| Crystal | Symmetry | System | Theory | Remark | Result | lab value |
|---|---|---|---|---|---|---|
| 15R-zinc sulfide | R3m | - | HSE06+D3 | - | theoretical direct band gap 3.51 eV; theoretical density 4.20 g cm⁻³; energy relative to the most stable decomposition products -539 meV/atom | ZnS (phase not stated): density 4.09 g/cm³ (298 K, CVD); ZnS (β, F-43m): band gap 3.54 eV (300 K) |
| Sr4CuO6 | C2/c | - | r²SCAN | - | largest atomic magnetic moment 0.39 Bohr magnetons; μ_0M_s 0.00 T; E(lowest non-FM order) − E(FM) -2 meV per magnetic atom | - |
| TaCo4Ga3(010) slab | Pmmn | - | r²SCAN | - | WF 4.69 eV | - |
| Cr2MoO6 | Pbcn | - | r2SCAN+U | - | theoretical bandgap 0.97 eV | - |
| NaInGeSe4 | Pnma | - | r2SCAN+rVV10 | - | theoretical density 4.63 g cm⁻³; energy relative to the most stable decomposition products 5 meV/atom; cohesive energy (E_coh) 3.37 eV/atom | - |
| Ca2HfSiO6 | P2_1/c | Ag_i center | r2SCAN, against HSE06's band edges | - | donor ionization energy 1.74 eV; acceptor ionization energy 4.91 eV; deepest defect transition level, from the nearer of the VBM and CBM 1.82 eV | - |
| SrTa4O11 | P6_322 | - | HSE06 | - | theoretical direct band gap 5.21 eV | - |
| W10Ge10Si9(001) slab | P-4 | slab: large | RPBE | - | hydrogen adsorption energy calculated with the RPBE functional -0.15 eV; chlorine adsorption energy calculated with the RPBE functional -0.71 eV; hydrogen adsorption energy minus chlorine adsorption energy calculated with the RPBE functional 0.56 eV | - |
| HoErOs2B4 | P21/m | (100) surface | r2SCAN+rVV10 | - | WF 2.98 eV | - |
| CeZr3C2N2 | P2_1/m | - | r²SCAN | - | average volume per atom 13.5 Å³ per atom | - |
| Sr23SiO24 | Cm | - | r²SCAN | - | G-modulus 44 GPa; modulus of elasticity in tension 112 GPa | - |
| ZrPtAu | I4mm | - | r²SCAN | - | theoretical density 14.82 g cm⁻³; energy relative to the most stable decomposition products 16 meV/atom; cohesive energy (E_coh) 5.89 eV/atom; D(EF) 0.35 per eV per atom | - |
| SrHPO4 | P212121 | - | a search for surface states (r2SCAN) | may differ on a face or cut of like energy | theoretical energy range of the band gap covered by surface states 0.53 eV; theoretical extent of occupied surface states into the band gap 0.53 eV; theoretical extension of empty surface states into the gap from the conduction band edge 0.00 eV | - |
| BiGeTe3 | Cmc2_1 | - | r2SCAN+rVV10 | - | E_f -0.19 eV/atom | - |
| LiZn2GaO4 | Pmn2_1 | - | r²SCAN | - | compression modulus 117 GPa | - |
| calcium metaborate(I) | - | - | r²SCAN | - | average volume per atom 11.0 Å³ per atom | volume 10.98 Å³/atom (diffraction) |
| LiMg2Al2PTe4 | P21 | - | HSEsol | - | theoretical direct band gap 3.21 eV; theoretical density 3.82 g cm⁻³; energy relative to the most stable decomposition products 45 meV/atom | - |
| SnNb3O6 | P63 | - | r²SCAN | - | theoretical bandgap 0.00 eV | - |
| Fe5Ni3 | P4/mmm | (110) surface | r²SCAN | - | WF 4.89 eV | - |
| Ni7Ir2Al8Si2 | R-3m | - | r²SCAN | - | G-modulus 69 GPa; modulus of elasticity in tension 185 GPa | - |
| low-barium disilicate | - | - | a search for surface states (r2SCAN) | - | theoretical extent of occupied surface states into the band gap 0.19 eV | - |
| Ni3GaAlSi4(010) slab | Imm2 | without spin polarization | r²SCAN | - | surface energy per unit area 1.62 J m⁻² | - |
| Ca2Hg2N | R-3m | neutral N vacancy | r2SCAN+rVV10 | - | net moment change per monovacancy (ΔM_vac) 0.00 Bohr magnetons | - |
| Co39Ni40 | I4/m | - | r²SCAN | - | net spin moment 1.29 μB/atom | - |
| FeCoAl2 | I4/mmm | Va_Fe× center, at the Fe-rich extreme | r²SCAN | - | defect formation enthalpy ΔHf 0.60 eV | - |
| Ti2MnRu3Si2(111) slab | P-4m2 | - | r²SCAN | - | surface energy per unit area 2.57 J m⁻² | - |
| Hf6Os4Au3(001) slab | I4/mmm | - | r²SCAN | - | surface energy per unit area 1.23 J m⁻² | - |
| Ti5AlSb3 | P6_3/mcm | O_i center | r²SCAN | - | binding energy (BE) of one additional O atom 2.27 eV; volume change on inserting one O atom 15.4 Å^3; ΔM_tot of the cell on adding one O atom 0.00 Bohr magnetons | - |
| Lu2HfSnS6 | Pm | - | r2SCAN+rVV10 | - | E_f -1.73 eV/atom | - |
| K2ZnTe2 | Ibam | (010) surface | r²SCAN | on (010), next to K, Te and Zn | H2 dissociation barrier starting from the gas-phase molecule at the r2SCAN level 1.81 eV; r2SCAN transition-state energy for H2 dissociation 1.81 eV; final-state energy for H2 dissociation onto adjacent sites (r2SCAN) 1.70 eV | - |
| GeSi7 | Pbam | - | HSE06 | - | theoretical bandgap 1.34 eV | - |
| Ge5S6 | F-43m | interstitial H | r2SCAN, against HSE06's band edges | - | donor ionization energy 0.25 eV; acceptor ionization energy 2.33 eV; deepest defect transition level, from the nearer of the VBM and CBM 0.25 eV; formation energy of H_i⁺ at the VBM -0.49 eV | - |